| Compound | Space group | Case | Functional | Remark | Result | experiment |
|---|---|---|---|---|---|---|
| one Cr atom on free-standing monolayer 1H-MoSe2 with a vacancy of one Mo and all its six Se neighbours | - | - | HSE06+rVV10 on r2SCAN+rVV10 geometries | the same calculation in r2SCAN+rVV10 missed its lab check; the empty opening is metastable | transition-state energy relative to the isolated atom, for passage through the sheet -3.56 eV; energy difference between the penetration transition state and an adatom on the pristine sheet, positive if the transition state is higher -2.53 eV | - |
| GeSi3 | P-4m2 | interstitial Al, an ordered alloy | DD-RSH-CAM + a hydrogenic model with r2SCAN's band mass | a lower state may be missing; this method missed its lab check | (1+/0) defect level above the top of the valence band 0.87 eV; (1+/0) defect level below the bottom of the conduction band 0.03 eV | - |
| gaseous MnF | - | name: manganese monofluoride | binary-encounter-Bethe (BEB) theory on Hartree-Fock orbitals with an ωB97M-V threshold | not checked against measurements; Hartree-Fock's electronic state may differ from DFT's | electron-impact TICS at 70 eV 4.34 Å²; electron-impact TICS at 100 eV 4.42 Å²; electron-impact TICS at 200 eV 3.90 Å²; electron-impact TICS at 500 eV 2.58 Å²; electron-impact TICS at 1000 eV 1.66 Å² | - |
| amorphous SiO2 with 4.1 OH per nm² | - | reaction O-H* + Hf(NMe2)4 → O-Hf(NMe2)3* + HNMe2 (Hf(NMe2)4 = tetrakis(dimethylamido)hafnium) at a full inhibitor layer of 1,3-dimethylimidazol-2-ylidene (bound by IMe + H* → C5H9N2*; 0.7 per nm²), 1.45 nm² cell | r2SCAN+rVV10 | not checked against measurements; from a constrained structure, not a true saddle; one patch of a glass that a learned potential made; the slab has a lower form | apparent activation energy relative to the separated reactants -0.86 eV; reaction barrier from the adsorbed state 0.55 eV | - |
| gaseous GaH3(py)⁺ | - | doublet, cation of: trihydrido(pyridine)gallium | ωB97X-D3(BJ) | - | highest net Hirshfeld spin carried by any one H atom bonded only to the central Ga 0.33; Hirshfeld spin population on the pyridine ligand 0.02 | - |
| freestanding (110)-oriented monoclinic HfO2 (P21/c) thin film with a thickness of 8 cation layers | - | 1 O adsorbed as peroxide per 38 Å² cell on each surface | r2SCAN+rVV10 | not checked against measurements | mean cation–O bond length for 3-coordinate O at the surface 2.11 angstrom; mean QTAIM charge of surface O with 3 nearest-neighbour cations -1.30 e; mean bond length of peroxide O bound to 2 cations (at the surface) 2.20 Å; mean Bader charge of peroxide O bound to 2 cations (at the surface) -0.69 e | - |
| rhodium metal | Fm-3m | free-standing 0.96 nm diameter [110] nanowire, periodic cell containing 14 atoms | r²SCAN | - | fractional coordination loss 1 − ⟨Z⟩/Z_bulk of the ideal cut (neighbors within 3.23 Å) 25 %; undercoordinated atom fraction (as cut, before relaxation) 71 % | - |
| monoclinic gallium(III) oxide | - | N_i defect, charge +1, spin 1, about Cs symmetry, nucleus: Ga with 5 O at 1.91 to 2.09 Å and 1 N at 2.04 Å, 2.04 Å from the atom with the most spin, mean of 2 alike | HSE06 | the sign means little, as η is near 1 | ⁶⁹Ga quadrupole coupling constant 9.47 MHz; η_EFG 0.92 | - |
| acid ionization [Al(C6H5O7)(H2O)3](aq) ⇌ H⁺(aq) + [Al(C6H5O7)(OH)(H2O)2]⁻(aq) | - | ligand, in any protonation state: citrate | PBE0-D3(BJ)/SMD//B3LYP-D4 with 12 explicit outer waters | the same calculation in ωB97M-V/SMD missed its lab check; the method's mean absolute error on like measurements is 2.2 log units | pKa (25 °C) 4.9 | - |
| e + ScI2 → I + ScI+ + 2e (dissociative ionization, gas phase) | - | - | B2GP-PLYP-D3(BJ)//ωB97X-D3(BJ) | not checked against measurements | thermochemical threshold at 0 K 10.13 eV | - |
| wurtzite AlN with B on 16.7% of the cation sites | - | stress-free, one quasi-random Al40B8N48 cell | PBEsol | - | piezoelectrically stiffened longitudinal sound velocity along the c axis 11.00 km s⁻¹ | - |
| Ga vacancy near the interface of Al2O3 on GaN(0001) | - | 6.1 Å into the GaN from interface 1 (Ga-face (0001) GaN against Al2O3), site bonded to 4 N | HSE06 | one site in one model; this method missed its lab check | vertical transition level relative to the valence band maximum of GaN, q = -1 → -2 2.47 eV; energy gained by relaxing the defect in charge state -2 from the geometry of charge state -1 0.63 eV; vertical transition level relative to the valence band maximum of GaN, q = -2 → -1 1.29 eV; energy gained by relaxing the defect in charge state -1 from the geometry of charge state -2 0.55 eV; ΔQ between the relaxed geometries of charge states -1 and -2 1.9 amu^½ Å | - |
| the reaction SiH3OC(CH3)(CHC(CH3)(O))* → acac* + SiH3* on Co/Si-terminated CoSi(100) | - | acac: acetylacetonate | harmonic transition-state theory on RPBE//rev-vdW-DF2 | a lower, chelated state may have been missed; it probably has a faster way to split | log10 of the rate constant of the forward reaction in s⁻¹ at 200 °C 1.1; log10 of the rate constant of the forward reaction in s⁻¹ at 300 °C 3.1; log10 of the rate constant of the forward reaction in s⁻¹ at 400 °C 4.5 | - |
| CNC(CH2)NC(ads) → CH2CNC(ads) + CN(ads) on Ni(111) | - | - | optB88-vdW//rev-vdW-DF2 | the same calculation in rev-vdW-DF2 missed its lab check | ETS − EIS, with the adsorbed reactant as initial state 1.50 eV | - |
| gas-phase reaction Hf(CH3O)(MeCp)2(CH3) → Hf(cyclo[C(CH2)CHCHCHCH])(MeCp)(CH3) + CH3OH | - | - | optB88-vdW//PBE0-D3(BJ) | the same calculation in ωB97M-V missed its lab check on main-group barriers; the saddle lies below the separated products | ΔH‡ at 298 K for one step 187.8 kJ mol⁻¹ | - |
| C(CHCH)CHCHCHCH ring adsorbed on Al/Co-terminated CoAl(110) | - | - | r2SCAN+rVV10//rev-vdW-DF2 | the same calculation in rev-vdW-DF2 missed its lab check; the slab's lower magnetic state isn't used | E_f (vs. CH4(g), H2(g)) 7.31 eV | - |
| gas-phase reaction BiH2(OiPr) → BiH3 + Me2CO | - | - | transition-state theory on ωB97M(2)//PBE0-D3(BJ) | not checked against measurements | decadic logarithm of k∞ in s⁻¹ at a temperature of 200 °C -9.1; decadic logarithm of k∞ in s⁻¹ at a temperature of 300 °C -5.2; decadic logarithm of k∞ in s⁻¹ at a temperature of 400 °C -2.5 | - |
| CH3NC(CH3)NCH2(ads) → CH3NC(CH3)NCH(ads) + H(ads) on the Co(0001) surface | - | - | RPBE//rev-vdW-DF2 | not checked against measurements | reaction energy for separately adsorbed reactants and products -0.13 eV | - |
| gaseous Ru(CO)(NH3) | - | name: ammine(carbonyl)ruthenium | B2GP-PLYP-D3(BJ)//ωB97X-D3(BJ) | the singlet is spin-contaminated, so the true gap is probably about twice this | Eel(S = 0) − Eel(S = 1) 0.32 eV | - |
| free-standing (101) slab of polar orthorhombic (Pca21) Hf0.5Zr0.5O2 with 8 cation layers | - | polar axis ∥ c, alternating Hf/Zr planes, relaxed in-plane cell, as-cut areas, clean, +/− faces from as-cut P | one-shot HSE06 on r2SCAN+rVV10 orbitals and geometries | not checked against measurements | bulk energy of the parent phase with respect to monoclinic P21/c bulk 66.1 meV per cation | - |
| ZrIn2 | I41/amd | - | r²SCAN | - | a-axis length 4.407 angstrom; c-axis lattice parameter 27.375 angstrom | a = 4.382, c = 27.236 Å (powder X-ray diffraction) |
| amorphous InGaZnO4 | - | In atom (neighbours O at 2.08, 2.22, 2.23 and 2.36 Å; H at 1.72 Å; nearest metal Zn at 2.93 Å; 1.72 Å from the defect) at an O vacancy holding two H (charge 0; as two H on metals; the missing O was bonded to 1 In and 2 Ga; nearest metals Ga at 2.0 Å, Ga at 2.0 Å, In at 2.4 Å, Zn at 2.9 Å and Zn at 3.0 Å) | HSE06 on r2SCAN geometries | such values missed their lab check, which had only other elements; a learned potential made the glass | ¹¹⁵In quadrupole coupling C_Q (eQV_zz/h) -451 MHz; quadrupolar asymmetry 0.28 | - |
| Pbcn-phase HfO2 with In and Ta substituting 6.25% and 6.25% of the cations, respectively | - | σ = 0, single SQS configuration, Hf28In2Ta2O64 | r2SCAN+rVV10 | - | Bader charge of In (average) 2.04 e; Bader charge of Hf (average) 2.74 e; Bader charge of Ta (average) 3.05 e; Bader charge of O (average) -1.36 e | - |
| gaseous SOF2 | - | name: thionyl fluoride | binary-encounter-Bethe (BEB) theory on Hartree-Fock orbitals with an ωB97M-V threshold | not checked against measurements | electron-impact TICS at 200 eV 4.98 Å²; electron-impact TICS at 500 eV 3.27 Å²; electron-impact TICS at 1000 eV 2.07 Å² | - |
| O vacancy near the interface of amorphous Al2O3 on bixbyite In2O3(001) | - | 4.8 Å into the bixbyite In2O3 from interface 2, total charge 0, reaction: the O vacancy + H2 → 2 H on its cations | HISS | one path at one site in one model; not checked against measurements | energy of the reaction-path starting point relative to the neutral site and H2 at infinite separation 1.35 eV; ΔETS vs. neutral site + H2(g) 2.06 eV; EFS relative to neutral site + H2(g) 0.33 eV | - |
| aqueous cleavage of the Si-O bond of Si(CH3)3-OSi(CH3)2(OSi(CH3)3) by acid hydrolysis with H3O⁺ | - | direct mechanism with no adduct intermediate, 3 additional explicit waters, etchant concentration 1 mol/L | ωB97M-V/C-PCM//B3LYP-D4 | this method missed its lab check; probably too high, as the hydronium must stay beside the bond | ΔG‡(25 °C, largest rise from reactants or any earlier minimum) 86.1 kJ mol⁻¹; base-10 logarithm of the per-bond Eyring rate in s⁻¹ at 25 °C and an etchant concentration of 1 mol L⁻¹ -2.3 | - |
| p(2×1)-O/Mo(110) (0.5 ML, threefold hollow) | - | surface Mo atom (bonded to 10 Mo, and to F of the adsorbate; 1.1 Å below the adsorbate-free surface's top heavy atom) beside reacted MoF6 (split into F4Mo (on Mo and O) and 2 × F (on Mo)), adsorbed at an areal density of 0.89/nm² | r2SCAN+rVV10 | other products may be lower | lower end of the Mo–Mo bond-length range 2.50 angstrom; longest Mo-Mo bond distance 3.27 angstrom; substrate–adsorbate bond distance d(Mo–F) 2.02 angstrom | - |
| homogeneous gas reaction in which RuCl2(CO)3 and Si2H6 swap ligands to yield RuHCl(CO)3 and SiH3SiH2Cl | - | - | transition-state theory with Eckart tunneling on ωB97M-V//ωB97X-D3(BJ) | not checked against measurements; overstated, as the saddle lies below the reactants | log10 of the high-pressure-limit rate constant (cm³ molecule⁻¹ s⁻¹) at 100 °C -9.5; log10 of the high-pressure-limit rate constant (cm³ molecule⁻¹ s⁻¹) at 200 °C -9.6; log10 of the high-pressure-limit rate constant (cm³ molecule⁻¹ s⁻¹) at 300 °C -10.1; log10 of the high-pressure-limit rate constant (cm³ molecule⁻¹ s⁻¹) at 400 °C -10.8 | - |
| P21/c-phase ZrO2 with 6.25% of the cation sites taken by Y and 3.12% of the anion sites taken by F | - | σ = 0, single SQS configuration, Zr30Y2O62F2 | HSE06 | not checked against measurements | direction-averaged optical permittivity 4.41 | - |
| gaseous AlMe2(O2CH)⁺ | - | doublet, cation of: (formato)dimethylaluminium | ωB97X-D3(BJ) | - | O–Al–O valence angle 71 degrees | - |
| IrCl(CO)3_ads + BH2_ads → Ir(CO)3_ads + BH2Cl_ads over Ir(111) | - | - | RPBE//rev-vdW-DF2 | only an estimate, as no saddle converged; further bonds break past the saddle | transition-state energy relative to the separately adsorbed reactants 0.51 eV | - |
| the reaction cyclo[CCCHCHCH]* → CCHCHCHC* on Al/Ir-terminated IrAl(110) | - | - | optB88-vdW//rev-vdW-DF2 | the same calculation in rev-vdW-DF2 missed its lab check; the barrier may be too low, as DFT didn't follow the whole path | ETS − EIS, with the adsorbed reactant as initial state 0.81 eV | - |